Simulation summary

In experiments on GeO2 (P3121), the volume is 13.53 Å³/atom (diffraction). vdW-DF2 gives alpha-quartz GeO₂ (P3₁21, #152) an atomic volume of 15 A^3/atom. Experimentally, Lu5Si3 (P63/mcm) has a volume of 22.35 Å³/atom (diffraction). BEEF-vdW predicts that hexagonal Lu₅Si₃ (P6₃/mcm, #193) has an atomic volume of 22 A^3/atom. Experimentally, Ca(OH)2 (P-3m1) has a volume of 10.96 Å³/atom (diffraction). HSE06 gives portlandite (Ca(OH)₂) an atomic volume of 11 A^3/atom. When LaSi (Pnma) is measured, the volume is 25.16 Å³/atom (diffraction). RPBE gives FeB-type LaSi an atomic volume of 26 A^3/atom. Measurements on Y2C (R-3m) find a volume of 22.71 Å³/atom (diffraction). LAK gives Y₂C electride an atomic volume of 24 A^3/atom. B3LYP gives orthorhombic LiEuPSe₄ (Ama2, #40) an atomic volume of 30 A^3/atom. r2SCAN predicts that monoclinic K₂Sn₂S₅ (C2/c, #15) has an atomic volume of 27 A^3/atom. When UB2 (P6/mmm) is measured, the volume is 11.28 Å³/atom (diffraction). r2SCAN+D4 gives AlB2-type UB₂ an atomic volume of 11 A^3/atom. Experimentally, TiPtSn (F-43m) has a volume of 19.48 Å³/atom (diffraction). MACE-MPA-0 (a learned potential that was trained on PBE), at its own relaxed structure and not DFT's predicts that half-Heusler TiPtSn has an atomic volume of 20 A^3/atom. In the lab, CaBi2 (Cmcm) shows a volume of 30.82 Å³/atom (diffraction). RPBE predicts that orthorhombic CaBi₂ (Cmcm, #63) has an atomic volume of 33 A^3/atom. HSE06 gives FeSi-type RuGe an atomic volume of 14 A^3/atom. vdW-DF-cx gives β-NaBH₄ (P4₂/nmc, #137) an atomic volume of 9 A^3/atom. In the lab, Ce8Sb2S15 (I41cd) shows a volume of 24.67 Å³/atom (293 K, diffraction). PBEsol gives tetragonal Ce₈Sb₂S₁₅ (I4₁cd, #110) an atomic volume of 23 A^3/atom. When Zn3P2 (P42/nmc) is measured, the volume is 18.59 Å³/atom (diffraction). PBEsol predicts that tetragonal Zn₃P₂ has an atomic volume of 18 A^3/atom. Measurements on SnF4 (I4/mmm) find a volume of 13.01 Å³/atom (diffraction). OFR2 predicts that tetragonal SnF₄ (I4/mmm, #139) has an atomic volume of 13 A^3/atom. PBE predicts that scheelite SrWO₄ has an atomic volume of 15 A^3/atom. In experiments on Cu3SbSe3 (Pnma), the volume is 20.70 Å³/atom (diffraction). rev-vdW-DF2 gives bytízite (Cu₃SbSe₃) an atomic volume of 21 A^3/atom. Measurements on TlGaSe2 (C2/c) find a volume of 28.00 Å³/atom (diffraction). LAK predicts that monoclinic TlGaSe₂ (C2/c, #15) has an atomic volume of 30 A^3/atom. Experiment gives AgAuTe4 (P2/c) a volume of 27.81 Å³/atom (diffraction). PBE+D3 gives sylvanite (AgAuTe₄) an atomic volume of 27 A^3/atom. HSE06 gives L12 ScAl₃ an atomic volume of 17 A^3/atom. When CaAl2Si2O7(OH)2·H2O (Cmcm) is measured, the volume is 8.88 Å³/atom (295 K, diffraction). revPBE+D3 predicts that CaAl2Si2O7(OH)2·H2O (Cmcm) has an atomic volume of 9 A^3/atom. Experimentally, CaO (Fm-3m) has a volume of 13.91 Å³/atom (diffraction). r2SCAN+D3 predicts that lime (CaO) has an atomic volume of 14 A^3/atom. In the lab, Tl2SnS3 (C2/m) shows a volume of 27.15 Å³/atom (diffraction). PBEsol predicts that Tl2SnS3 (C2/m) has an atomic volume of 27 A^3/atom. rVV10 gives 1T-CrTe₂ an atomic volume of 27 A^3/atom.